Calculated properties

formula, space group, system, theory, remark, result, experiment
Ir3Co, -, "(100) film, about 8 Å thick, with Ni for the outermost Co", r²SCAN, -, total magnetic moment per atom 0.6 μ_B/atom, -
GaCdSbSe, R3m, -, vdW-DF3-opt2, -, calculated band gap 0.0 eV, -
MgCa3Sr, Pm-3m, "Sc_Sr defect, substituted fraction x = 1/6", PBEsol, -, density of states N(E) averaged over approximately E_F ± 0.4 eV 1.164 states/eV per atom, -
IrRu, I41/amd, "Pt_Ir defect, substituted fraction x = 1/16", PET-OMat-S (machine-learned potential), -, substitution energy 0.1 eV, -
Mg2Ge2P3Sb, C2, -, r²SCAN, -, B_0 63 GPa, -
VSc2O5, I-4, -, PBE0, -, calculated E_LUMO − E_HOMO 1.136 eV; maximum local spin moment 1.023 Bohr magnetons, -
In3Ga2Al3P8, Pm, -, PET-OMat-S+D3(BJ) (machine-learned potential), -, Voigt–Reuss–Hill shear modulus 39.64 GPa; Hill-averaged Young's modulus 101.4 GPa; Hill-averaged Poisson ratio 0.279; empirically estimated Vickers hardness 5.985 GPa, -
Mg2Ir5B2Ge, P4/mbm, "Sb substituting for Ge, 1 in 4", rev-vdW-DF2, -, density of states N(E) averaged over approximately E_F ± 0.4 eV 0.196 states/eV per atom, -
IrRe3Ta4, Pmmm, -, PET-OMAD-S (machine-learned potential), -, atomic volume 16 Å³ per atom, -
Mn3Si (trimanganese silicide), Pmmn, "(100)-oriented surface, 4.1-Å-thick slab", HISS, -, total magnetic moment per atom 2.9 μ_B/atom, -
CuSbS2 (copper antimony disulfide), C2/c, "(110)-oriented surface, 14.7-Å-thick slab", sX-LDA, doubtful: this k-mesh is coarse for a metal, CBM depth below vacuum 4.8 eV, "CuSbS2 (phase not stated): electron affinity 3.43 eV (measured ionisation energy minus 300 K indirect gap, XPS and optical absorption)"
Li2FeBr4, Cmmm, "Bi substituting for Fe, 1 in 4", HSE06, -, calculated E_LUMO − E_HOMO 0.412 eV; net μ_spin per cell 11 Bohr magnetons; maximum local spin moment 3.522 Bohr magnetons, -
Ga2ZnAuSc4, R-3m, "Li_Zn defect, substituted fraction x = 1/4", r²SCAN, -, lattice constant a 4.747 Å; lattice parameter c 23.30 Å; average distance from the impurity site to the 8 nearest atoms 2.951 Å; atomic volume change ΔΩ/Ω_0 0.385 %, -
Pd5Pt2Fe2(010), C2/m, 5.7-Å-thick slab, PBEsol, -, mean NN distance 2.628 Å; height difference between the highest and lowest nuclei in the film 3.875 Å; shortest interatomic contact 2.547 Å, -
Rh6Ti2B(111), Fm-3m, 18.0-Å-thick slab, HISS, -, calculated band gap 0.0 eV, -
Hf3Si2, P4/mbm, -, r²SCAN, -, lattice constant a 6.991 Å; lattice parameter c 3.659 Å; density ρ 10.99 g/cc; mean NN distance 2.619 Å; average distance from Hf to its 4 nearest neighbors 2.758 Å, "a = 6.982 Å (powder, Debye-Scherrer X-ray diffraction), density 10.92 g/cm³ (U3Si2 type)"